First-principles data

PBEsol run on Sr2HfZrO6 (Pmm2), at 3 GPa finished: lattice constant a = 4.082 Å, lattice constant b = 8.171 Å, lattice constant c = 4.114 Å, density = 6.545 g/cm³, mean distance to the nearest neighbour = 2.159 Å, shortest distance from O to its first shell of neighbours = 2.004 Å
PBE run on MgPbSSe (R3m), at 4 GPa finished: lattice constant a = 4.033 Å, lattice constant c = 22.01 Å, density = 5.502 g/cm³, mean distance to the nearest neighbour = 2.525 Å, shortest distance from Se to its first shell of neighbours = 2.552 Å, longest distance from Se to its first shell of neighbours = 2.552 Å
PBE run on IrPtGeSi (Pm), +3% biaxial strain in the (001) plane finished: lattice constant a = 5.707 Å, lattice constant b = 3.749 Å, lattice constant c = 6.036 Å, density = 12.55 g/cm³, mean distance to the nearest neighbour = 2.448 Å, shortest distance from Si to its first shell of neighbours = 2.412 Å
PBE run on Ba2O6TiZr (P4/mmm), -1.5% biaxial strain in the (110) plane finished: lattice constant a = 5.807 Å, lattice constant c = 4.087 Å, density = 6.144 g/cm³, mean distance to the nearest neighbour = 2.183 Å, shortest distance from Ba to its first shell of neighbours = 2.879 Å, longest distance from Ba to its first shell of neighbours = 2.916 Å
PBEsol run on Ga3AlAs4 (R3m), +2% uniaxial strain along [1-100] finished: lattice constant a = 4.060 Å, lattice constant c = 39.09 Å, density = 4.846 g/cm³, mean distance to the nearest neighbour = 2.454 Å, shortest distance from Ga to its first shell of neighbours = 2.450 Å, longest distance from Ga to its first shell of neighbours = 2.476 Å
PBE run on B3Ga2InN6 (P3m1) finished: lattice constant a = 2.958 Å, lattice constant c = 14.89 Å, density = 5.457 g/cm³, mean distance to the nearest neighbour = 1.692 Å, shortest distance from In to its first shell of neighbours = 2.047 Å, longest distance from In to its first shell of neighbours = 2.118 Å
PBE+D3(BJ) run on MoSeTe (P-6m2), +0.5% biaxial strain in the (0001) plane finished: lattice constant a = 3.395 Å, lattice constant c = 13.15 Å, density = 7.655 g/cm³, mean distance to the nearest neighbour = 2.624 Å, shortest distance from Se to its first shell of neighbours = 2.552 Å, longest distance from Se to its first shell of neighbours = 2.552 Å
PBEsol run on wurtzite AlP, -1% uniaxial strain along [1-100] finished: lattice constant a = 3.836 Å, lattice constant c = 6.350 Å, density = 2.363 g/cm³, mean distance to the nearest neighbour = 2.358 Å, shortest distance from Al to its first shell of neighbours = 2.358 Å, longest distance from Al to its first shell of neighbours = 2.375 Å; vs measured: unstrained AlP (cubic, F-43m): density 2.4 g/cm³ (300 K)
PBEsol run on ordered ZnS0.5Se0.5 (P-4m2) finished: lattice constant a = 3.889 Å, lattice constant c = 5.499 Å, density = 4.828 g/cm³, mean distance to the nearest neighbour = 2.361 Å
PBE+D3(BJ) run on ordered WS0.5Se1.5 (P2/m), +2% biaxial strain in the (001) plane finished: lattice constant a = 5.733 Å, lattice constant b = 3.314 Å, lattice constant c = 12.56 Å, density = 8.858 g/cm³, mean distance to the nearest neighbour = 2.483 Å, shortest distance from S to its first shell of neighbours = 2.417 Å
PBEsol run on Li2NbO6Ta (R3), -2.4% uniaxial strain along [11-20] finished: lattice constant a = 5.126 Å, lattice constant c = 13.88 Å, density = 6.143 g/cm³, mean distance to the nearest neighbour = 1.918 Å, shortest distance from Ta to its first shell of neighbours = 1.894 Å, longest distance from Ta to its first shell of neighbours = 2.112 Å
PBEsol run on ordered Bi2Te0.5Se0.5 (P-3m1) finished: lattice constant a = 4.253 Å, lattice constant c = 24.27 Å, density = 9.109 g/cm³, mean distance to the nearest neighbour = 3.049 Å
r2SCAN+D3(BJ) run on S4SnZr (P-3m1) finished: lattice constant a = 3.666 Å, lattice constant c = 11.77 Å, density = 4.100 g/cm³, mean distance to the nearest neighbour = 2.566 Å
PBEsol run on Ge2W (I4/mmm), -1.5% uniaxial strain along [001] finished: lattice constant a = 3.316 Å, lattice constant c = 8.072 Å, density = 12.31 g/cm³, mean distance to the nearest neighbour = 2.655 Å, shortest distance from W to its first shell of neighbours = 2.690 Å, longest distance from W to its first shell of neighbours = 2.717 Å; vs measured: Ge2W (β, C11b MoSi2-type, I4/mmm): a = 3.32, c = 8.192 Å (high-pressure synthesised phase); unstrained Ge2W (MoSi2 type, I4/mmm): density 12.1 g/cm³ (X-ray density, Ge-rich limit of homogeneity range, X-ray powder diffraction)
PBEsol run on 4H hexagonal Ag finished: lattice constant a = 2.867 Å, lattice constant c = 9.354 Å, density = 10.76 g/cm³, mean distance to the nearest neighbour = 2.865 Å; vs measured: a = 2.886, c = 10 Å (diffraction); Ag (cubic, Fm-3m): density 10.49 g/cm³
PBE+U run on Fe4K2O7Zn2 (P42/mnm) finished: lattice constant a = 10.90 Å, lattice constant c = 3.597 Å